DFT results

## BaPt<sub>2</sub>P (I4<sub>1</sub>/amd)
PET-OMat-S (machine-learned potential) results
remark: without LO-TO splitting
ω<sub>max</sub>(Γ): 463 cm^-1

## cubic potassium niobium oxide, uniaxially strained by +1% along [001], zero transverse strain
HISS results
computed direct band gap: 4.265 eV
median optical excitation energy: 7.454 eV

## Cu<sub>6</sub>GaSb (Pmm2)
AM05 results
bulk modulus B: 136 GPa

## MgGeZnSe3 (P3m1), at 0.5 GPa
r2SCANh results
volume per atom: 20.4 Å³/atom

## manganese aluminum germanide (MnAlGe) (Pmmn), moments alternating up-down-up-down
LDA results
total magnetic moment per atom: 0.00 Bohr magnetons per atom
lab value: MnAlGe (Cu2Sb type, P4/nmm): saturation moment per atom = 0.567 μB (spontaneous moment)

## Au<sub>6</sub>Ni<sub>5</sub> (Immm)
r2SCAN results
N(E) within ~0.4 eV of E<sub>F</sub>: 0.986 states/eV per atom
spin polarization ratio near the Fermi energy: -61.89 %
maximum atom-resolved spin moment: 0.662 μ_B

## KBaHgSb (P-43m)
r2SCAN results
volumetric mass density: 5.675 g/cm³
average nearest-neighbor distance ⟨d<sub>NN</sub>⟩: 3.570 Å
cell parameter a: 8.358 Å

## SbF3 (P63/mmc)
HSE06 results
computed energy band gap: 5.44 eV
lab value: SbF3 (Ama2): optical gap = 4.3 eV (UV-vis-NIR absorption edge)

## MgAg<sub>2</sub>ZrSe<sub>4</sub> (I-4), same cell size and shape as MgAg<sub>2</sub>TiSe<sub>4</sub>
r2SCAN results
conduction-band effective mass: 0.71 m_e

## YB12 (Fm-3m)
r2SCAN-L results
N(E) within ~0.4 eV of E<sub>F</sub>: 0.077 states/eV per atom

## K2NaLaF6 (I4/m), (001)-plane biaxial strain: +1.5%, cell clamped out of plane
PBEsol results
remark: doubtful
directionally averaged hole effective mass (harmonic mean): 4.317 m_e

## PtNi<sub>4</sub>Al<sub>5</sub> (P4/m), ε<sub>biax</sub> = -1% in the (001) plane
PBEsol results
volume per atom: 12.2 Å³/atom

## In<sub>2</sub>Ga<sub>2</sub>PAs<sub>3</sub> (F-43m)
PET-OMAD-S (machine-learned potential) results
bulk modulus B: 60 GPa

## diiron silicide (Fe<sub>2</sub>Si) (P-62m), under 3 GPa pressure
PBEsol results
volume per atom: 10.8 Å³/atom

## ordered Ba<sub>0.5</sub>Sr<sub>0.5</sub>Te (P4/mmm)
vdW-DF-C09 results
G<sub>H</sub>: 23.24 GPa
polycrystalline Young's modulus (Hill): 58.33 GPa
C<sub>11</sub>: 65.62 GPa
C<sub>12</sub>: 40.98 GPa
C<sub>13</sub>: 11.52 GPa

## Hf<sub>3</sub>CoBi (P2<sub>1</sub>/m)
SG4 results
volume per atom: 20.2 Å³/atom